Simulation summary

formula  symmetry  system  method  remark  result  measured
ordered Sb₂Se₂.₅S₀.₅  Pmn2₁  -  PBE+D3(BJ)  -  hole mass (harmonic mean over directions) 0.982 m_e; energy of mixing from Sb2Se3 and Sb2S3 in the Pnma structure 3.774 meV/atom  -
Ga₂AlPAs₂(112̄0) surface  P3m1  film 7.9 angstroms in thickness  GGA-PBEsol  -  electron affinity 4.21 eV  -
W₂Cr₅ intermetallic  C2/m  (110) facet, film 8.0 angstroms in thickness  r²SCAN  doubtful  surface energy 3.68 J/m²  -
Al₂BN₃  -  two-dimensional structure  GGA-PBE  -  mean in-plane Young's modulus of the sheet 148.6 N/m  -
Pb₂Sn₄Se₃Te₃(110) surface  P2/m  film 11.3 angstroms in thickness  r²SCAN  -  ionization potential 4.61 eV  -
WMoSe2Te2  Pmn21  -  PBE+D3(BJ)  -  volume 23.1 Å³ per atom  -
ordered Cd₀.₅Zn₀.₅Se(112̄0) surface  P3m1  film 6.1 angstroms in thickness  r2SCAN+D4  -  calculated smallest direct gap 2.488 eV  bulk Cd0.5Zn0.5Se (alloy, F-43m): band gap = 2.1 eV (experimental value quoted from Adachi's 2009 compilation)
AgCuS (silver copper sulfide)  Cmcm  Zn_Cu, with 12.5% zinc  GGA-PBEsol  -  calculated gap between filled and empty levels 0.000 eV  -
Hf2ZrS6  -  sheet  r²SCAN  -  electron affinity 5.18 eV  -
Ga₃As₂Sb  Imm2  -  GGA-PBEsol  -  lattice constant a 4.127 Å; lattice constant b 12.37 Å; lattice constant c 5.824 Å; density 5.371 g/cm³; mean distance to the nearest neighbour 2.490 Å; shortest distance between two atoms 2.467 Å  -
Li₂TiSiO₅  P4/nmm  neutral V_Si, 36-site supercell, all Δμ = 0 relative to the elemental phases  GGA-PBEsol  -  formation energy 14.98 eV  -
SnGeSb₄Te₈  Cm  two-dimensional structure, thickness 1 layer  HSE06@PBE  -  calculated smallest direct gap 0.644 eV  -
CuInSTe  R3m  Pt_Cu, substituted fraction x = 1/7  GGA-PBEsol  -  substitution energy 0.51 eV  -
PtAlGa intermetallic  F4̄3m  -  r²SCAN  -  highest zone-centre vibration of the computed cell 276.0 cm⁻¹; energy of mixing from PtGa2 and PtAl2 in the Fm-3m structure -8.165 meV/atom  -
alpha-GeSe  Pnma  two-dimensional structure, thickness 1 layer  DFT-LDA  -  ionization potential 4.38 eV  GeSe (orthorhombic (GeS-type, Pnma)): ionisation energy = 5.47 eV (photoemission)
TaNbAsP  Pc  (010) surface, 4.8 Å film  RPBE  doubtful: it includes the strain energy of another functional's geometry  surface energy 1.46 J/m²  -
ordered Si₀.₅Ge₀.₂₅Sn₀.₂₅  P6̄m2  Pb_Sn, substituted fraction x = 1/8  GGA-PBEsol  -  density of states within about 0.4 eV of the Fermi level 0.133 states/eV per atom  -
ordered Hf₀.₅Ti₀.₅Te₂  P3̄m1  neutral Hᵢ, 24-site supercell, all Δμ = 0 relative to the elemental phases  MACE-MPA-0 (machine-learned potential)  doubtful: it includes the strain energy of another functional's geometry  formation energy 0.24 eV  -
GeSSe  P2₁/m  two-dimensional structure, 3L  r2SCAN+D3(BJ)  -  electron affinity 5.75 eV  -
LaSi2TaO8  I-4m2  -  GGA-PBEsol  -  formation energy -2.95 eV per atom  -
ZrTiO4  C2/m  -  SevenNet-0 (machine-learned potential)  -  formation energy -3.19 eV per atom  ZrTiO4 (alloy, Pbcn): formation enthalpy = -2024 kJ/mol (298 K, oxide-melt solution calorimetry)
PtCu₂ intermetallic  P2₁/m  (010) facet, film 4.1 angstroms in thickness  r²SCAN  -  density of states within about 0.2 eV of the Fermi level 0.646 states/eV per atom  -
cubic ZrO2  Fm-3m  -  GGA-PBEsol  -  volume 10.8 Å³ per atom  volume = 10.99 Å³/atom (diffraction)
Ge₄S₂SeTe  Pm  -  r2SCAN+rVV10  -  formation energy -0.20 eV per atom  -
ZrTi₂N₃ (zirconium titanium nitride)  P3̄m1  (101̄0) facet, film 10.6 angstroms in thickness  r2SCAN+rVV10  -  work function 4.09 eV  -
HfZr₂Se₆ (hafnium zirconium selenide)  P3̄1m  -  rev-vdW-DF2  doubtful: it includes the strain energy of another functional's geometry  formation energy -1.36 eV per atom  -
LiNiO2  I41/amd  (001) surface, 8.3 Å film  GGA-PBEsol  -  density of states within about 0.2 eV of the Fermi level 0.529 states/eV per atom  -
CdZnSSe(112̄0) surface  P3m1  film 8.1 angstroms in thickness  PBE0@PBE  -  electron affinity 3.39 eV  -
Ga₂AlAs₃ (gallium aluminum arsenide)  P3m1  Cd_Ga (site 3 of 4), substituted fraction x = 1/12  rev-vdW-DF2  -  calculated gap between filled and empty levels 0.000 eV  -
Ca2CuO2Cl2  I4/mmm  -  GGA-PBEsol  -  volume 15.6 Å³ per atom  volume = 15.99 Å³/atom (diffraction)
baddeleyite-type TiO₂(001) surface  P2₁/c  film 7.5 angstroms in thickness  r²SCAN  -  ionization potential 8.04 eV  TiO2 (P42/mnm): ionisation energy = 7.57 eV (single crystal, (001) face, UPS work function plus XPS valence-band edge)
Bi₂SSeTe  R3m  -  SevenNet-l3i5+D3(BJ) (machine-learned potential)  -  bulk modulus 37 GPa  -